DFT results

| compound | space group | case | functional | remark | result | lab value |
|---|---|---|---|---|---|---|
| CrW2CN2 | Amm2, #38 | ε_[100] = +0.5%, uniaxial | DFT (PBEsol) | - | density of states within about 0.2 eV of the Fermi level 0.472 states/eV per atom; energy relative to the unstrained cell 0.626 meV/atom; uniaxial stress, positive in tension 4.359 GPa | - |
| GaAlN2 | P3m1 | -2% biaxial strain in the (0001) plane | HSE06@PBE | - | theoretical band gap 4.16 eV | - |
| FeMoAs2 | Pmn21 | -4.5% biaxial strain in the (100) plane | PET-OMat-S (machine-learned potential) | - | volume 15.0 Å³ per atom | - |
| B5P3As2 | R3m, #160 | - | GFN1-xTB (tight binding) | - | volume 12.4 Å³ per atom | - |
| TiTaC2 | P4/mmm | - | DFT (PBE) | - | lowest optical phonon at the zone centre (negative if imaginary) 238.3 cm⁻¹ | - |
| PbCd6HgSe8 | Pm, #6 | biaxial ε∥ = +0.5%, (001) plane | DFT (PBE) | - | theoretical smallest direct gap 0.849 eV | - |
| PbTe | P6_3/mmc, #194 | - | DFT (PBE) | - | volume 36.0 Å³ per atom | PbTe (Fm-3m): volume 29.18 Å³/atom (diffraction) |
| TaNbN2 | Imm2, #44 | - | PET-OMAD-S (machine-learned potential) | - | formation energy -1.36 eV per atom | - |
| CoTeO4 | P2_1/c, #14 | - | r2SCAN meta-GGA | - | net magnetic moment 0.00 μB per atom | - |
| Sn6SiO8 | P6_3mc, #186 | biaxial ε∥ = -2.4%, (0001) plane | mBJ | - | theoretical band gap 1.82 eV | - |
| TaNbS5 | Amm2 | - | DFT (PBE) | - | volume 24.7 Å³ per atom | - |
| NbW3 | Cmmm, #65 | biaxial ε∥ = -3%, (001) plane | DFT (PBEsol) | - | longest distance from Nb to its first shell of neighbours 2.818 Å; strain normal to the (001) plane 2.651 % | - |
| In2O3 | Pnma, #62 | - | DFT (PBE) | doubtful: it includes the strain energy of another functional's geometry | energy relative to the Ia-3 structure 234.8 meV/atom | - |
| Pt4PdNi3Si8 | Pm, #6 | ε_biax = -2.4% in the (001) plane, all other strains zero | DFT-LDA | - | mean distance to the nearest neighbour 2.309 Å; shortest distance from Ni to its first shell of neighbours 2.241 Å; longest distance from Ni to its first shell of neighbours 2.791 Å | - |
| MnZn3 | P-6m2, #187 | - | DFT-LDA | not the ground state | density of states within about 0.2 eV of the Fermi level 0.590 states/eV per atom; mean Fermi velocity 3.039 10⁵ m/s; spin polarisation near the Fermi level 28.68 %; largest spin moment on one atom 1.297 μB | MnZn3 (α): ordered moment 2.5 μB (for Mn, neutron diffraction) |
| ZnMn2Se4 | Fd-3m, #227 | - | DFT (PBE) | - | net magnetic moment 1.09 μB per atom | - |
| CdRuPSb | R3m, #160 | - | DFT-LDA | - | density of states within about 0.2 eV of the Fermi level 0.540 states/eV per atom; mean Fermi velocity 6.186 10⁵ m/s | - |
| Cu2ZnSnSe4 | I-42m | at 6 GPa | DFT (PBEsol) | without LO-TO splitting | highest zone-center phonon frequency 256 cm⁻¹ | Cu2ZnSnSe4 (I-4) at ambient pressure: highest zone-centre phonon 236 cm⁻¹ (powder, Raman) |
| In3GaAl2Sb6 | P3m1, #156 | - | PBE+D3(BJ) | doubtful: it includes the strain energy of another functional's geometry | formation energy -0.04 eV per atom | - |
| SnSi2CGe2 | P3m1, #156 | - | rSCAN | doubtful | density of states within about 0.4 eV of the Fermi level 0.093 states/eV per atom | - |
| NaLiNb2O6 | R3 | +1.5% biaxial strain in the (11-20) plane, other dimensions held | HSE06@PBE | - | theoretical band gap 5.01 eV | - |
| Bi3GaO6 | R3, #146 | - | MACE-MPA-0+D3(BJ) (machine-learned potential) | - | shear modulus (Hill average) 17.37 GPa; Young's modulus (Hill average) 48.99 GPa; elastic constant C11 159.6 GPa; elastic constant C12 132.1 GPa; elastic constant C13 63.37 GPa; elastic constant C33 83.87 GPa | - |
| Sr2AlTaO6 | P4/mmm | +1.5% biaxial strain in the (110) plane, other dimensions held | r2SCAN meta-GGA | - | mean distance to the nearest neighbour 2.107 Å; shortest distance from Ta to its first shell of neighbours 1.978 Å; longest distance from Ta to its first shell of neighbours 1.981 Å | - |
| Cs2LiLuCl6 | Fm-3m | - | DFT (PBE) | - | volume 29.3 Å³ per atom | - |